DFT results

Q: What does BEEF-vdW give for OsGe2 (C2/m)?
A: The cell length a is 9.130 Å, the cell parameter along the b axis is 3.137 Å, the c lattice constant is 7.786 Å and the lattice parameter β is 119.18 deg.

Task: estimate the LDA result for ferruccite (NaBF4).
Answer: heat of formation -3.16 eV/atom
As measured, it has a formation enthalpy of -1774 kJ/mol (single crystal, 298 K).

Task: estimate the PBE+D3 result for CoF2 (P4_2/mnm) (remark: D3 may have made this false).
Answer: effective isotropic shear modulus μ 32.2 GPa, polycrystalline Young's modulus E 87.8 GPa, Poisson's ratio (polycrystalline average) 0.363, elastic stiffness c11 119 GPa, elastic stiffness c12 101 GPa and elastic stiffness c13 86.6 GPa
Experiment gives it a shear modulus of 39.2 GPa (single crystal, Voigt-Reuss-Hill average of measured single-crystal constants) and a Poisson's ratio of 0.347 (rutile, 298 K, Hill average from single-crystal elastic constants, ultrasonic pulse).

Q: What does GGA-PBE give for MnSiO3 (P21/c)?
A: The heat of formation is -2.19 eV/atom.
As measured, MnSiO3 (rhodonite, P-1) has a formation enthalpy of -315.6 kcal/mol, or -2.737 eV/atom (298 K).

Task: estimate the PBE0 result for CsCl-type HoRh (remark: 4f moments left out).
Answer: Rh spin magnetic moment ms 0.00 μ_B

Q: What does mTASK give for bowieite (Rh2S3) (on the r2SCAN structure)?
A: The calculated minimum direct energy gap is 0.59 eV.
In the lab, it shows a band gap of 0.8 eV (300 K, thermal activation).

Q: What does r2SCAN+D3 give for GdNi (Cmcm)?
A: The Gd spin magnetic moment ms is 7.15 μ_B and the Ni spin magnetic moment ms is 0.16 μ_B.
Experiment gives it an ordered moment of 0.11 μB (orthorhombic CrB type, for Ni, 25 K, Ni L2).

Q: What does PBE+D3 give for tetragonal LaOCl (P4/nmm)?
A: The calculated band gap is 4.02 eV.

Q: What does revPBE+D3 give for langasite-type Ca3Ga3TaSi2O14?
A: The elastic stiffness c33 is 214 GPa, the elastic stiffness c44 is 31.7 GPa and the elastic stiffness c66 is 38.0 GPa.
Experiment gives it a C33 of 218.3 GPa (4.2 K, ultrasonic pulse-echo), a C44 of 41.7 GPa (296 K, at constant electric field) and a C66 of 40.6 GPa (impedance and pulse-echo).

Q: What does r2SCANh give for GdFeO3-type YTiO3?
A: The cell length a is 5.707 Å, the cell parameter along the b axis is 7.579 Å and the c lattice constant is 5.310 Å.
As measured, it has a = 5.672 Å (295 K, X-ray diffraction, on the paper's own axes).

Task: estimate the optB88-vdW result for CsHoZnTe3 (Cmcm).
Answer: mean atomic volume 35.7 Å3/atom
Experiment gives it a volume of 35.31 Å³/atom (153 K, diffraction).

Q: What does vdW-DF-cx give for chalcopyrite CuGaSe2?
A: The bulk modulus B is 68 GPa.
In the lab, it shows a bulk modulus of 71 GPa (chalcopyrite).

Task: estimate the PBE0 result for rock-salt KBr (Fm-3m).
Answer: calculated minimum direct energy gap 6.24 eV
In the lab, it shows a band gap of 7.6 eV.

Q: What does HSE give for CsH2PO4 (P21/m)?
A: The calculated band gap is 6.91 eV.

Q: What does MS2 give for LaNi (Cmcm)?
A: The mean atomic volume is 22.0 Å3/atom.

Task: estimate the BEEF-vdW result for Na2CdGe2S6 (Cc).
Answer: cell length a 7.433 Å, cell parameter along the b axis 12.821 Å, c lattice constant 11.833 Å and lattice parameter β 98.28 deg